DFT results

| Formula | Space group | Method | Result | experiment |
|---|---|---|---|---|
| gold thallium oxide (AuTlO2) | No. 194 | SevenNet-0 (machine-learned potential) | formation energy from the elements -0.5 eV per atom | - |
| h-boron nitride | - | rSCAN | calculated minimum direct band gap 4.140 eV | BN (hexagonal (layered), P63/mmc): smallest direct gap 6.42 eV (film, 300 K, photocurrent excitation spectroscopy) |